{"formula": "ordered Sb₂Se₀.₅Te₂.₅(010)", "sg": "C2/m, No. 12", "case": "d_slab = 4.2 Å", "xc": "WC", "computed band gap [eV]": 1.14}
{"formula": "ordered SnSe₁.₅S₀.₅", "sg": "R-3m, No. 166", "xc": "mBJ", "m_e* [m_e]": 0.39}
{"formula": "rock-salt AgCl", "sg": "Fm-3m", "case": "(001) surface, 11.2 Å film", "experimental value": "AgCl (Fm-3m): electron affinity 3 eV", "xc": "DFT-HSE06", "EA [eV]": 3.99}
{"formula": "Hf₂Ta₃C₅(010)", "sg": "Immm, No. 71", "case": "d_slab = 6.8 Å", "xc": "WC", "vacuum work function [eV]": 3.35}
{"formula": "Cd₂Hg₂Cl₃I₅", "sg": "Pmm2, No. 25", "case": "neutral I interstitial (Iᵢ), cell size N_atoms = 24", "xc": "PBE+D3(BJ)", "computed largest energy gap near the Fermi level [eV]": 0.239, "computed occupied-unoccupied gap [eV]": 0.000}
{"formula": "Cd₅HgS₃Te₃", "sg": "Pm, No. 6", "case": "neutral Cd-site vacancy (VCd) (site 2 of 5), cell size N_atoms = 24", "xc": "HSE06@PBE", "computed largest energy gap near the Fermi level [eV]": 0.940, "computed occupied-unoccupied gap [eV]": 0.940}
{"formula": "ordered Mo₀.₂₅W₀.₇₅S₂", "sg": "Imm2, No. 44", "experimental value": "Mo0.25W0.75S2 (alloy, P63/mmc): band gap 2.27 eV (1 layer, 300 K, scanning tunnelling spectroscopy)", "xc": "HSE06@PBE", "remark": "doubtful: the step to a band edge, which was taken from another method's bands, may not hold here", "computed largest energy gap near the Fermi level [eV]": 1.351, "computed occupied-unoccupied gap [eV]": 1.351}
{"formula": "Ge₄Si₃C(11-20)", "sg": "R3m, No. 160", "case": "d_slab = 7.5 Å", "xc": "DFT (LDA)", "remark": "doubtful: it includes the strain energy of another functional's geometry", "E_surf [J/m²]": 0.97}
{"formula": "NiSnSb₂(11-20)", "sg": "R3m, No. 160", "case": "d_slab = 6.3 Å", "xc": "DFT-PBEsol", "vacuum work function [eV]": 4.45}
{"formula": "orthorhombic CrB(001)", "case": "d_slab = 8.7 Å", "xc": "DFT-r2SCAN", "density of states N(E) averaged over approximately E_F ± 0.2 eV [states/eV per atom]": 0.561, "spin polarization near the Fermi level [%]": 19.18, "max. atomic spin moment m_s [μ_B]": 1.916}
{"formula": "LaHg2", "sg": "P6/mmm", "case": "(11-20) surface, 5.0 Å film", "xc": "DFT-PBEsol", "remark": "doubtful", "mean nearest-neighbor separation [angstrom]": 3.137, "minimum atomic pair distance r_min [angstrom]": 3.077}
{"formula": "Hf6Al2CN", "sg": "C2/m", "xc": "DFT-PBEsol", "formation energy [eV atom⁻¹]": -0.83}
{"formula": "Hf₂TiSnO₈", "sg": "Immm, No. 71", "xc": "SevenNet-0+D3(BJ) (machine-learned potential)", "G_VRH [GPa]": 87.86, "Young's modulus (Voigt–Reuss–Hill average) [GPa]": 229.8, "Γ-point frequency of the computational cell's topmost phonon branch [cm⁻¹]": 747.3, "HfTiO₄–HfSnO₄ mixing energy (Cmmm endmembers as reference) [meV per atom]": 11.43, "Poisson's ratio (Voigt–Reuss–Hill average)": 0.308, "longitudinal sound speed in the polycrystalline material [km/s]": 6.494}
{"formula": "Cs2NO8I", "sg": "I-4m2", "xc": "MACE-MPA-0 (machine-learned potential)", "G_VRH [GPa]": 4.88, "Young's modulus (Voigt–Reuss–Hill average) [GPa]": 12.74, "single-crystal elastic constant C11 [GPa]": 19.65, "single-crystal elastic constant C12 [GPa]": 6.63, "single-crystal elastic constant C13 [GPa]": 6.75, "single-crystal elastic constant C33 [GPa]": 18.61}
{"formula": "ZnS", "sg": "R3m, No. 160", "case": "Ga replacing Zn (GaZn) (site 3 of 4), 1 in every 16 substituted", "xc": "DFT-PBEsol", "lattice parameter along the a axis [angstrom]": 3.804, "lattice parameter c [angstrom]": 37.35, "doped-site bond distance d_avg, averaged over the 4 nearest neighbours [angstrom]": 2.427, "relative change in volume per atom [%]": 1.329}
{"formula": "Ti(11-20)", "sg": "P6/mmm, No. 191", "case": "d_slab = 11.3 Å", "experimental value": "Ti (P63/mmc): mean surface energy 1.7 J/m²", "xc": "MEAM (force field)", "E_surf [J/m²]": 2.17}
{"formula": "scotlandite (PbSO₃)", "case": "(010) face, d_slab = 5.3 Å", "xc": "DFT-PBEsol", "ionization potential (IP) [eV]": 6.19}
{"formula": "K₂PtC₂", "sg": "P-3m1, No. 164", "xc": "DFT-r2SCAN", "formation energy [eV atom⁻¹]": -0.23}
{"formula": "MgCdZn₃Se₅(11-20)", "sg": "R3m, No. 160", "case": "d_slab = 8.2 Å", "xc": "DFT-HSE06", "ionization potential (IP) [eV]": 6.47}
{"formula": "ordered WS₁.₅Se₀.₅", "sg": "Pm, No. 6", "case": "two-dimensional (2D) nanosheet, 2 monolayers", "xc": "r2SCAN+rVV10", "remark": "doubtful", "ionization potential (IP) [eV]": 5.04}
{"formula": "CdI2-type MgBr2", "sg": "P-3m1", "case": "Se substituting for Br, under -0.5% of biaxial strain in the (0001) plane, 1 in 18", "experimental value": "undoped MgBr2 (P-3m1): band gap 8.2 eV", "xc": "vdW-DF-cx", "computed largest energy gap near the Fermi level [eV]": 3.912, "computed occupied-unoccupied gap [eV]": 0.349}
{"formula": "NbSi₃C₄", "sg": "P3m1, No. 156", "case": "neutral Si on the Nb site (SiNb), 32-site supercell, all Δμ = 0 relative to the elemental phases", "xc": "vdW-DF-C09", "remark": "doubtful: it includes the strain energy of another functional's geometry", "formation energy E_f [eV]": -0.89}
{"formula": "Pb₃GeSn₂(010)", "sg": "Imm2, No. 44", "case": "d_slab = 13.9 Å", "xc": "DFT-PBEsol", "computed band gap [eV]": 0.00}
{"formula": "CoAl", "sg": "R-3m", "case": "(10-10) surface, 5.4 Å film", "xc": "DFT-PBEsol", "E_surf [J/m²]": 1.96}
{"formula": "SnGeSi₂O₈", "sg": "P-1, No. 2", "xc": "SCAN", "remark": "doubtful: it includes the strain energy of another functional's geometry", "GeSiO₄–SnSiO₄ mixing energy (P21/c endmembers as reference) [meV per atom]": 19.22}
{"formula": "fcc Cu", "case": "substitutional Li dopant (LiCu), 1 in every 27 substituted", "xc": "DFT-PBE", "remark": "doubtful: it includes the strain energy of another functional's geometry", "substitution energy E_sub [eV]": -0.17}
{"formula": "ordered Sn₀.₂Si₀.₈C", "sg": "P3m1, No. 156", "xc": "PBE0", "computed largest energy gap near the Fermi level [eV]": 2.514, "computed occupied-unoccupied gap [eV]": 2.514}
{"formula": "MgCd₄Se₂Te₃", "sg": "I-4m2, No. 119", "xc": "DFT (LDA)", "computed minimum vertical band gap [eV]": 0.609}
{"formula": "ZrSn₂S₅Se", "sg": "P3m1, No. 156", "case": "As replacing Se (AsSe), 1 in every 4 substituted", "xc": "PBE+D3(BJ)", "remark": "doubtful: the moment doesn't fit the electron count, so bands are partly filled on this k-mesh", "computed occupied-unoccupied gap [eV]": 0.000}
{"formula": "BiSbNb₂Cl₁₆", "sg": "C2, No. 5", "xc": "DFT-PBE", "m_e* [m_e]": 2.25}
{"formula": "Sc3Al2N5", "sg": "Immm", "case": "(010) surface, 4.4 Å film", "xc": "DFT (LDA)", "ionization potential (IP) [eV]": 4.17}
{"formula": "HfVN₂", "sg": "P3m1, No. 156", "case": "neutral N interstitial (Nᵢ), (0001) biaxial strain ε = +2.4%, 36-atom cell, relative to the pure elements", "xc": "PET-OMAD-S (machine-learned potential)", "formation energy E_f [eV]": 2.73}